Q: What does SevenNet-l3i5 (machine-learned potential) give for PbFeO₂ (space group P4/mmm, #123) (remark: doubtful: it relaxed to a cell whose proportions differ from the given one's by over 8%; without LO-TO splitting)?
A: The highest phonon wavenumber at q = 0 (without LO–TO splitting) is 337 cm^-1.

As measured, CoCO3 (R-3c) has a volume of 9.37 Å³/atom (diffraction).
Task: estimate the DFT-PBE result for cobaltous carbonate (CoCO₃) (space group R3̄c, #167) (FM ordering).
Answer: volume 9.5 A^3/atom

Task: estimate the DFT-r2SCAN result for Sn₄S₂SeTe (space group Pmmm, #47).
Answer: volume 27.3 A^3/atom

Q: What does MACE-MPA-0 (machine-learned potential) give for B₅P₃As₂ (space group R3m, #160) (remark: without LO-TO splitting)?
A: The highest phonon wavenumber at q = 0 (without LO–TO splitting) is 575 cm^-1.

Task: estimate the DFT-PBE result for barium dioxide (BaO₂) (space group I4₁/amd, #141).
Answer: electronic density of states near the Fermi level (within about 0.2 eV) 1.822 states/eV per atom and ΔE (vs. I4/mmm phase) 909.7 meV per atom

Task: estimate the LAK result for PdNi₃ (space group Cmmm, #65).
Answer: electronic density of states near the Fermi level (within about 0.2 eV) 0.536 states/eV per atom, Fermi-surface average of vF 4.409 10⁵ m/s, spin polarization P close to the Fermi level -51.15 % and maximum local spin moment 0.970 μB

Q: What does PET-OMat-S (machine-learned potential) give for Na4SiO4 (space group P-1) (-3% uniaxial strain along [010])?
A: The energy difference ΔE with respect to the unstrained lattice is 3.366 meV per atom and the uniaxial stress (+ tensile, − compressive) is -2.713 GPa.

Task: estimate the DFT-PBEsol result for corundum-type dititanium trioxide (space group R3̄c, #167) ((101̄0) biaxial strain, ε∥ = +1%, ε⊥ = 0).
Answer: avg. NN distance rNN 2.014 Å, shortest Ti–X distance (X in the first shell) 2.014 Å and longest Ti bond length in the first coordination shell 2.067 Å

Q: What does rev-vdW-DF2 give for WMo₃S₄Te₄ (space group P3m1, #156) (-2.25% [112̄0] uniaxial strain, lateral dimensions fixed)?
A: The avg. NN distance rNN is 2.546 Å, the shortest S–X distance (X in the first shell) is 2.419 Å and the longest S bond length in the first coordination shell is 2.457 Å.

Q: What does DFT-PBE give for Pd5InP (space group P4/mmm)?
A: The calculated E_gap is 0.00 eV.

Task: estimate the PBE+rVV10L result for PtTe (space group R-3m).
Answer: electronic density of states near the Fermi level (within about 0.2 eV) 0.477 states/eV per atom and Fermi-surface average of vF 8.306 10⁵ m/s

Q: What does rev-vdW-DF2 give for W3MoS2Se6 (space group P3m1)?
A: The calculated E_gap is 0.73 eV.